First-principles data

| compound | space group | system | experimental value | theory | remark | result |
|---|---|---|---|---|---|---|
| CsRbC2N2 | Pc | (2,2) superlattice | - | HSE | - | photon energy at which the absorption coefficient reaches 10 μm⁻¹ 7.480 eV; R(589 nm) 4.803 %; index of refraction at 589 nm 1.561; extinction coefficient κ (λ = 589 nm) 0.000; index of refraction at 193 nm 1.778; extinction coefficient κ (λ = 193 nm) 0.000 |
| NbIrCo2 | Ama2 | - | - | SevenNet-0 (machine-learned potential) | - | cell volume per atom 13.2 Å3/atom |
| NaCaSb | F-43m | - | - | GGA-PBEsol | - | electron band mass 0.54 mₑ |
| HfZrTiN | Cm | (2,2) superlattice | - | r²SCAN | - | cell volume per atom 16.4 Å3/atom |
| BaAg2Sb2 | I4/mmm | - | - | r²SCAN | - | E_f -0.56 eV atom⁻¹ |
| Cd5Y | Cmmm | - | - | vdW-DF-cx | - | density of states within about 0.4 eV of the Fermi energy 0.468 states/eV per atom |
| CoSnPb | P4/nbm | (2,2) superlattice | - | SevenNet-0 (machine-learned potential) | - | E_f 0.05 eV atom⁻¹ |
| NiPtAl4 | P4/mmm | (1,1) superlattice | - | MACE-MPA-0 (machine-learned potential) | - | E_f -0.67 eV atom⁻¹ |
| MoTaO4 | P2/m | - | - | rev-vdW-DF2 | - | cell volume per atom 12.9 Å3/atom |
| Zr4CoIr | I422 | - | - | GGA-PBEsol | - | density of states within about 0.4 eV of the Fermi energy 1.207 states/eV per atom |
| YScAu2Cd2 | P4/mmm | (3,3) superlattice | - | r²SCAN | - | density of states within about 0.4 eV of the Fermi energy 0.449 states/eV per atom |
| CoPdPt6Si2Ge2 | Pm | (1,1) superlattice | - | PET-OMat-S (machine-learned potential) | - | compression modulus 167 GPa |
| YCoFeSi2 | I-4m2 | - | - | GGA-PBEsol | - | E_f -0.84 eV atom⁻¹ |
| GdZr2Pd2 | I4/mmm | - | - | PET-OMat-S (machine-learned potential) | - | cell volume per atom 23.1 Å3/atom |
| VAu2 | C2/m | - | - | GGA-PBEsol | - | E_f -0.03 eV atom⁻¹ |
| Pb4Cd2Se3S3 | Pmmn | 2 + 2 superlattice | - | PET-OMAD-S (machine-learned potential) | - | E_f -0.51 eV atom⁻¹ |
| SrPt2GeSi | P4/nmm | - | - | r²SCAN | doubtful: the cells may differ in a second way, such as a distortion that only some of them made, so their differences needn't come from the stated change | density of states within about 0.4 eV of the Fermi energy 0.447 states/eV per atom |
| Hf2Zr2C3S | Cmmm | 1 + 1 superlattice | - | SevenNet-0 (machine-learned potential) | - | cell volume per atom 13.9 Å3/atom |
| Ta4CuGa | I422 | - | - | MACE-MPA-0 (machine-learned potential) | - | VRH shear modulus G 57.05 GPa; Hill-averaged Young's modulus 155.1 GPa; single-crystal elastic constant C11 252.7 GPa; single-crystal elastic constant C12 173.9 GPa; single-crystal elastic constant C13 138.3 GPa; single-crystal elastic constant C33 251.6 GPa |
| AgIn3Sb2Se2 | P-4m2 | - | - | GGA-PBEsol | - | E_f -0.19 eV atom⁻¹ |
| Hf2OsAl3 | P6_3/mmc | - | - | MS0 | - | cell volume per atom 16.5 Å3/atom |
| MgZnPb2Bi4 | P4/mmm | 2 + 2 superlattice | - | HSE | - | density of states within about 0.4 eV of the Fermi energy 0.444 states/eV per atom |
| Zr3N | R-3c | - | - | GGA-PBEsol | - | computed band gap 0.00 eV |
| MnFe | Pm-3m | - | - | r²SCAN | - | magnetic moment per atom 1.54 μB/atom |
| ZrSnO4 | Pmmn | 2 + 2 superlattice | - | BEEF-vdW | - | cell volume per atom 11.9 Å3/atom |
| Cu2AlGaS4 | I-4 | (1,1) superlattice | - | mBJ | - | median optical transition energy 6.807 eV |
| BaSrCuO3 | Pmmm | (1,1) superlattice | - | HSE | - | computed band gap 0.00 eV |
| MoAl5 | P6322 | - | volume 15.43 Å³/atom (diffraction) | rSCAN | - | cell volume per atom 15.1 Å3/atom |
| TiFe2Ga | P4/mmm | - | - | PET-OMat-S (machine-learned potential) | - | E_f -0.29 eV atom⁻¹ |
| Cd2TeSSe4 | C2/m | (2,2) superlattice | - | revTPSS | doubtful: it includes the strain energy of another functional's geometry | E_f -0.12 eV atom⁻¹ |
| NbPd2 | Immm | - | - | r²SCAN | - | computed band gap 0.00 eV |
| LaAg2Pb2 | I4/mmm | - | - | GGA-PBEsol | - | E_f -0.23 eV atom⁻¹ |